Calculated properties

PBE gives lanthanum scandium tantalum oxide (LaScTa2O8) (space group Cm) a cell parameter a of 15.25 Å, a cell parameter along the b axis of 3.923 Å and a c of 5.594 Å.
SevenNet-0 (machine-learned potential) gives a neutral cobalt vacancy (Vac_Co) in Co (space group I4/mmm) (under +2.4% of biaxial strain in the (001) plane, 27-atom cell, from the pure elements) a defect formation energy of 0.99 eV. In experiments on Co (P63/mmc), the vacancy formation energy is 1.34 eV (positron angular correlation).
PBE gives the (11-20) facet of 9R-SZn (space group R3m) (5.8 Å film) a mean NN distance of 2.292 Å, a film thickness t from the outermost nuclear positions of 4.107 Å and a separation of the closest pair of atoms of 2.261 Å.
PBE gives the (001) facet of orthorhombic O3SnSr (space group Pnma) (5.8 Å film) a calculated Eg of 1.97 eV. Experiment gives bulk O3SnSr (Pnma) an optical gap of 4.1 eV (roughly, an indirect gap, at an unstated temperature).
revPBE+D3 predicts that a nanosheet of S3SeSn2 (space group Pmn2_1) (2 layers) (remark: doubtful) has an ionisation energy of 6.05 eV.
PBE gives nitrogen substituting for oxygen (N_O) (site 3 of 4) in calcium zinc copper oxide (Ca3ZnCu2O6) (space group P2/m) (16.7% N) a density of electronic states g(E) within roughly 0.4 eV on either side of the Fermi level of 0.240 states/eV per atom.
r²SCAN predicts that a (010) slab of platinum nickel silicide (PtNiSi2) (about 12 Å thick (on the ordered crystal's own axes)) has a workfunction of 4.71 eV.
PBEsol gives the (11-20) surface of Ga3Al2P5 (space group R3m) (5.8 Å film) an electron affinity (EA) of 5.16 eV.
PBE predicts that the (111) facet of body-centered cubic Nb (4.8 Å film) (remark: doubtful: it includes the strain energy of another functional's geometry) has an E_surf of 2.39 J/m2. When Nb (Im-3m) is measured, the mean surface energy is 2.1 J/m² (high temperature, printed temperature unit doubtful).
PBE predicts that the (11-20) facet of Cd2SSe (space group R3m) (6.4 Å film) has an electron affinity (EA) of 4.18 eV.
r²SCAN predicts that RbLaRu2O6 (space group P4/mmm) has a density of electronic states g(E) within roughly 0.4 eV on either side of the Fermi level of 0.361 states/eV per atom and a near-EF spin polarization of -39.13 %.
r²SCAN+D3(BJ) gives antimony substituting for sulfur (Sb_S) (site 3 of 6) in S3SeTaW (space group P3m1) (16.7% Sb) a cell parameter a of 3.254 Å, a c of 25.99 Å, an average distance from the dopant site to its 3 nearest neighbors of 2.983 Å and a per-atom volume change ΔV/V0 of 2.881 %.
PBE gives CaMg (space group R-3m) a density of electronic states g(E) within roughly 0.2 eV on either side of the Fermi level of 1.034 states/eV per atom and a mean Fermi speed of 4.769 10⁵ m/s.
PBE+D3(BJ) gives NbSSe (space group P-3m1) a mean atomic volume of 20.0 Å^3/atom.
SevenNet-0 (machine-learned potential) predicts that GeLi4MgO8SiZn (space group Pm) has a compression modulus of 83 GPa.
PBE gives the (010) facet of strontium calcium silicide (SrCaSi) (space group Pnma) (9.8 Å film) an ionisation energy of 2.75 eV.
PBEsol predicts that MnZnS2 (space group P3m1) (remark: not the ground state) has a maximum local spin moment of 4.165 μ_B.
PBEsol gives Ga2S6Se3Te9Zn16 (space group P1) (middle pair) a calculated largest Eg near the Fermi energy of 0.363 eV and a calculated HOMO-LUMO energy gap ΔEHL of 0.363 eV.
r²SCAN+rVV10 predicts that a nanosheet of zirconium tin sulfide (ZrSnS4) (space group C2/m) (3 layers) has an electron affinity (EA) of 6.30 eV.
PBE gives the (001) facet of cesium iodide (CsI3) (space group Pnma) (5.2 Å film) a calculated Eg of 2.09 eV. As measured, bulk CsI3 (Pnma) has a band gap of 1.79 eV (single crystal).
LDA gives SrCuO2 (space group Cmcm) a density of electronic states g(E) within roughly 0.4 eV on either side of the Fermi level of 0.184 states/eV per atom.
PET-OMat-S+D3(BJ) (machine-learned potential) gives O2Si (space group I-4) a mean atomic volume of 15.8 Å^3/atom. As measured, O2Si (P3221) has a volume of 12.56 Å³/atom (diffraction).
PBEsol gives the (110) facet of Heusler GaLiPd2 (8.4 Å film) a density of electronic states g(E) within roughly 0.2 eV on either side of the Fermi level of 0.437 states/eV per atom.
r²SCAN gives a neutral vacant tellurium site (Vac_Te) (next to 1 Cd and 3 Hg) in cadmium mercury telluride (CdHgTe2) (space group P3m1) (36-atom cell) a calculated largest Eg near the Fermi energy of 0.458 eV and a calculated HOMO-LUMO energy gap ΔEHL of 0.458 eV.
r²SCAN gives P substituting for C in Re2C (space group P63/mmc) (1 in 8) a density of electronic states g(E) within roughly 0.4 eV on either side of the Fermi level of 0.261 states/eV per atom.
PBEsol+U predicts that the (001) facet of pseudobrookite MgO5Ti2 (5.0 Å film) has a calculated Eg of 3.21 eV. In experiments on bulk MgO5Ti2 (Cmcm), the band gap is 3.6 eV (298 K).
PBE predicts that a neutral vacant strontium site (Vac_Sr) in cubic perovskite CrO3Sr (space group Pm-3m) (40-atom cell) has a mean outward NN displacement Δr around the defect of 0.011 Å and a maximum displacement of a host atom from its unrelaxed position of 0.086 Å.
PET-MAD-S 1.6 (machine-learned potential) predicts that scandium zirconium silicide (ScZr3Si4) (space group Imm2) has a polycrystalline shear modulus in the Voigt-Reuss-Hill approximation of 79.61 GPa and a polycrystalline Young's modulus (Hill) of 196.3 GPa.
HSE06 gives Pb3SSeSn2Te3 (space group C2) (remark: doubtful: it includes the strain energy of another functional's geometry) a mixing enthalpy with respect to Imm2 Pb3Sn2Se2Te3 and Imm2 Pb3Sn2S2Te3 of 0.490 meV per atom.
HSE06@PBE predicts that molybdenum tungsten sulfide (Mo3WS8) (space group Imm2) has a calculated largest Eg near the Fermi energy of 1.394 eV and a calculated HOMO-LUMO energy gap ΔEHL of 1.394 eV.
LDA gives a neutral N vacancy (next to 4 Si) in GeSi5N8 (space group R-3m) (28-atom cell, from the pure elements) (remark: doubtful: it includes the strain energy of another functional's geometry) a defect formation energy of 5.53 eV.
r²SCAN gives the (11-20) facet of silver copper iodide (AgCuI2) (space group P3m1) (10.8 Å film) an ionisation energy of 5.23 eV.